Computed values

1. AgMo3O6(PO4)2 [P21/m]: r2SCAN+U formation energy -2.0 eV per atom
2. K3Na2Sr3Nb4Mo4O24 [C2]: r2SCAN formation energy -2.7 eV per atom
3. zinc orthosilicate [Fddd, no. 70]: r2SCAN formation energy -2.2 eV per atom; vs experimental value: Zn2SiO4 (trigonal, R-3): formation enthalpy -1642 kJ/mol
4. LiHgPb2 [Pmma, no. 51]: r2SCAN formation energy -0.2 eV per atom
5. PtSb4Si4Te11 [P1, no. 1]: r2SCAN+rVV10 formation energy -0.1 eV per atom
6. bismuth triselenide [Fddd, no. 70]: r2SCAN+rVV10 formation energy -0.4 eV per atom; vs experimental value: Bi2Se3 (R-3m): formation enthalpy -139 kJ/mol (at 298 K, by electromotive force measurements)
7. silicon dioxide [C2/m, no. 12]: r2SCAN+U+rVV10 formation energy -3.1 eV per atom; vs experimental value: SiO2 (alpha quartz, P3121): formation enthalpy -910.94 kJ/mol
8. ordered Ba0.375Sr0.125Ca0.5ReO3 [Pmm2, no. 25]: HSE06 formation energy -2.1 eV per atom
9. LaMn2Ge2H [I4mm]: r2SCAN formation energy -0.5 eV per atom
10. Mg5Mo2O8 [I4/mmm, no. 139]: r2SCAN+U formation energy -2.6 eV per atom
11. GeSbSe4 [C2/m, no. 12]: r2SCAN+rVV10 formation energy -0.1 eV per atom
12. Ag2MgHfO4 [C2/m, no. 12]: r2SCAN formation energy -2.2 eV per atom
13. Lu3CuO5 [P21/c, no. 14]: r2SCAN formation energy -3.3 eV per atom
14. LaMn3AlN4 [P-1]: r2SCAN formation energy -1.0 eV per atom
15. Sr2RuNbO6 [P63/mmc, no. 194]: r2SCAN formation energy -2.7 eV per atom
16. Ge3As2Se6 [R-3m, no. 166]: r2SCAN+D4 formation energy -0.1 eV per atom
17. Ti2Ga3 [P4/m, no. 83], no spin: r2SCAN formation energy -0.5 eV per atom
18. Al3B [Cmcm, no. 63]: r2SCAN formation energy 0.1 eV per atom
19. NaMgIr4 [F-43m]: r2SCAN formation energy 0.0 eV per atom
20. TiVSi4 [Amm2, no. 38]: r2SCAN formation energy -0.4 eV per atom
21. AlMo3O6 [P321]: r2SCAN formation energy -2.2 eV per atom
22. K2MnO4 [Pnma]: r2SCANh formation energy -1.7 eV per atom; vs experimental value: formation enthalpy -1180 kJ/mol (orthorhombic)
23. Bi2MnFeO6 [P1]: r2SCAN formation energy -1.6 eV per atom
24. LiTh3SbO5 [P4/nmm]: r2SCAN formation energy -3.4 eV per atom